Computed values

compound	symmetry	case	method	result	expt.
SrPd4As2	P4_2/mnm	-	DFT-r2SCAN	phonon-limited resistivity at 300 K along the best direction 24.67 μΩ cm	-
Cu2InBS4	I-4	-	B3LYP	static permittivity 9.7	-
NiPdTe	P4/nmm	-	DFT-r2SCAN	volume 16.9 Å³ per atom	-
C15 HfCo2	Fd-3m	-	DFT-r2SCAN	shear modulus 90 GPa; Young's modulus 233 GPa	-
Sc5Si6	Cmmm	-	DFT-r2SCAN	width of the hyperbolic range of photon energy 0.00 eV; chroma C* 5; lightness L* 76; redness a* 1; yellowness b* 5; least plasma energy over polarisations 2.25 eV	-
GaNb3N4	Pm-3m	-	DFT-PBEsol	net moment 0.00 μB per atom	-
SrCdGa4O8	Imm2	-	DFT-r2SCAN	lattice thermal conductivity along a at 300 K by the Boltzmann equation in r2SCAN 1.48 W/(m K); lattice thermal conductivity along b at 300 K by the Boltzmann equation in r2SCAN 1.46 W/(m K); lattice thermal conductivity along c at 300 K by the Boltzmann equation in r2SCAN 1.24 W/(m K); free path beyond which half of the heat is carried at 300 K by the Boltzmann equation in r2SCAN 3.0 nm; mean lattice thermal conductivity with one isotope of each element at 300 K by the Boltzmann equation in r2SCAN 1.39 W/(m K); share of the heat-carrying phonons' scattering that is by four-phonon collisions at 300 K by the Boltzmann equation in r2SCAN 20.1 %	-
ZrMn4Al8	I4/mmm	-	r2SCAN, with independent particles	film's extinction coefficient k at 193 nm 2.68; film's refractive index n at 193 nm 1.56; thickness for an optical density of 3 at 193 nm 40 nm	-
Ca2PBr	R-3m	-	DFT-HSE06	calculated least direct gap 2.65 eV	-
Zr2MoIn	P4/mmm	-	DFT-PBEsol	phonon-limited resistivity at 300 K along the best direction 28.56 μΩ cm; ratio of the highest to the lowest resistivity by direction 1.60; phonon-limited resistivity at 77 K by Ziman's formula 5.58 μΩ cm; rise of the phonon-limited resistivity with temperature at 300 K 0.356 % per K; Drude lifetime of the electrons at 300 K 9.2 fs; plasma energy in PBEsol 4.03 eV	-
VAu4	I4/m	-	DFT-r2SCAN	bulk modulus 147 GPa	-
NiIr2	Pnma	-	DFT-r2SCAN	volume 13.2 Å³ per atom	-
MgV4Os5	P4/mmm	-	DFT-r2SCAN	root-mean-square Fermi velocity 3.36 10⁵ m/s; plasma frequency along a 4.62 eV; plasma frequency along b 4.62 eV; plasma frequency along c 0.77 eV	-
Hf3NbAl2C2	P3m1	pair: Hf Nb	a learned potential, in random cells that it relaxed and DFT didn't	ordering energy by a learned potential, in cells that it relaxed and DFT didn't -6 meV per atom	-
MgCuSb	Pnma	(410) surface plane	DFT-r2SCAN	ionization potential 4.31 eV	-
La4In2O	I4/mmm	(001) surface plane	DFT-r2SCAN	work function 2.65 eV	-
Ti3Sn7O20	Cmmm	-	r2SCANh	net moment 0.00 μB per atom	-
BaCo(PO4)F	P2_12_12_1	-	r2SCAN+U+rVV10	bulk modulus 83 GPa	-
MgCrP2O7	C2	-	DFT-HSE06	electronic permittivity 2.80; lowest optical vibration at Γ 75 cm⁻¹; highest vibration at Γ, with the longitudinal shift 1270 cm⁻¹	-
Ti5Os	Cmmm	-	DFT-r2SCAN	net moment 0.00 μB per atom	-
Ca3ZnO	Cmcm	-	DFT-r2SCAN	volume 22.7 Å³ per atom	-
BaCu2Ge	Pmmn	-	DFT-r2SCAN	phonon-limited resistivity at 300 K along the best direction 19.54 μΩ cm	-
TlBiP2Se6	P2_1/c	-	DFT-HSE06	calculated band gap 1.78 eV	band gap 1.27 eV (powder, 295 K, diffuse reflectance)
BaIrIn4	Pmma	(101) surface plane	DFT-r2SCAN	work function 3.32 eV	-